Calculated properties

Within HSE06+D3(BJ), V₃TeSe₅ (#8) (remark: doubtful: a missing or small moment may come from starting with too little spin, or none) is found to have a density of states within about 0.2 eV of the Fermi level of 0.224 states/eV per atom.
PbSn₂Mg₂Te₅ (#107) (uniaxial ε_[110] = +3%, ε⊥ = 0) was studied in r2SCAN, where its energy relative to the unstrained cell equals 8.139 meV/atom and its uniaxial stress, positive in tension equals 2.662 GPa.
Within r²SCAN+D3(BJ), C₄H₅N₃O₂ (#1) (at 4 gigapascals) (remark: doubtful) is found to have a mean electron mass of 2.41 electron masses.
MoCo₄Ga₃ (#123) was studied in WC, where its energy of formation equals -0.21 eV per atom.
Within SevenNet-0 (machine-learned potential), MgTaCo6 (P4/mmm) is found to have a volume of 12.1 Å³ per atom.
Within PBEsol, NaLiZnS₂ (#156) is found to have an energy of formation of -1.09 eV per atom.
Mg₂VO₃ (#71) was studied in HSE06, where its theoretical band gap equals 3.32 eV.
Within CHGNet 0.3.0+D3(BJ) (machine-learned potential), C₄H₈I₄Sn (#114) (at 6 gigapascals) is found to have a volume of 13.9 Å³ per atom. In the lab, C4H8I4Sn (P-421c) at ambient pressure shows a volume of 19.25 Å³/atom (298 K, diffraction).
Within rMS-RPBEl, Ag₇Ga (#69) is found to have a volume of 17.0 Å³ per atom.
Within GFN1-xTB (tight binding), ordered AlP₀.₂₅As₀.₇₅ (#38) (remark: without LO-TO splitting) is found to have a top optical phonon of 392 cm⁻¹.
Within PBEsol, Ca₂Ni₆SnC (#166) (-2.4% biaxial strain parallel to (0001)) is found to have an energy relative to the unstrained cell of 9.985 meV/atom and a mean in-plane stress, positive in tension of -4.725 GPa.
Within r2SCAN, Co₅CuTi₆ (#65) (-2% biaxial strain parallel to (100)) (remark: doubtful) is found to have an energy relative to the unstrained cell of 10.38 meV/atom and a mean in-plane stress, positive in tension of -6.325 GPa.
BiSb₃Se₃ (#166) (keeping the BiSb₃Te₃ lattice) was studied in r²SCAN+rVV10, where its density of states within about 0.4 eV of the Fermi level equals 0.123 states/eV per atom.
Within PBEsol+DMFT, CaLa₂RhO₆ (#148) (-1.5% biaxial strain parallel to (0001)) is found to have a largest lasting moment of a d shell in the paramagnet of 0.805 μB and a largest instantaneous moment of a d shell of 1.399 μB.
Within GLLB-SC, aluminum telluride (#109) is found to have a theoretical smallest direct gap of 3.270 eV. As measured, Al2Te3 (wurtzite, P63mc) has an optical gap of 2.2 eV (300 K).
ScIrRuB₂ (#119) was studied in MACE-MPA-0 (machine-learned potential), where its shear modulus (Hill average) equals 85.57 GPa, its Young's modulus (Hill average) equals 221.5 GPa, its elastic constant C11 equals 291.3 GPa, its elastic constant C12 equals 139.3 GPa, its elastic constant C13 equals 139.2 GPa and its elastic constant C33 equals 215.7 GPa.
9R-barium ruthenate ((0001) biaxial strain, ε∥ = +2%, ε⊥ = 0) was studied in PBEsol, where its density of states within about 0.4 eV of the Fermi level equals 0.606 states/eV per atom, its energy relative to the unstrained cell equals 7.884 meV/atom and its mean in-plane stress, positive in tension equals 4.897 GPa.
Within PET-OMat-S (machine-learned potential), Fe₆AlSi (#187) is found to have a lowest optical phonon at the zone centre (negative if imaginary) of 131.4 cm⁻¹.
Mg₂TiSiN₄ (#31) (+1% biaxial strain parallel to (001)) was studied in HSE06, where its volume equals 11.5 Å³ per atom.
Within MS-PBEl, Zn₂CoSn (#194) is found to have a density of states within about 0.2 eV of the Fermi level of 0.351 states/eV per atom.
Within PET-OMat-S+D3(BJ) (machine-learned potential), W₂TiS₅Te (#8) (-1% biaxial strain parallel to (001)) is found to have a volume of 18.8 Å³ per atom.
Ti₂CoAg (#139) was studied in PBEsol, where its energy of formation equals -0.03 eV per atom.
Within r2SCAN, L12 Ni₃Sn is found to have a mean Fermi velocity of 1.520 10⁵ m/s.
Within PET-OMat-S (machine-learned potential), BaSrRhSi (R3m) is found to have an energy of formation of -0.51 eV per atom.
FeCo₂PtN (#123) was studied in rMS-RPBEl, where its density of states within about 0.2 eV of the Fermi level equals 0.510 states/eV per atom, its spin polarisation near the Fermi level equals -57.57 % and its largest spin moment on one atom equals 2.810 μB.
Al₆Se₅S (#156) was studied in rev-vdW-DF2, where its volume equals 24.5 Å³ per atom.
K₂CaSnSe₄ (#10) was studied in r2SCAN, where its energy of formation equals -1.29 eV per atom.
lithium peroxide (#216) was studied in r2SCAN, where its density equals 1.829 g/cm³, its mean distance to the nearest neighbour equals 1.891 Å, its lattice constant a equals 4.367 Å and its shortest distance from Li to another atom equals 1.891 Å. Measurements on LiO (P63/mmc) find a density of 2.3 g/cm³.
Sc₂GaSb (#63) was studied in PBEsol, where its elastic Debye temperature equals 322.4 K.
Within MACE-MPA-0 (machine-learned potential), GdLaO3 (P63/mmc) is found to have a lowest optical phonon at the zone centre (negative if imaginary) of -96.97 cm⁻¹.
CoPt7 (Fm-3m) (-2% biaxial strain in the (001) plane) was studied in HISS (remark: doubtful), where its net moment equals 0.63 μB per atom.
NaLa2TlTe4 (P2/m) was studied in PBE0, where its theoretical smallest direct gap equals 2.583 eV.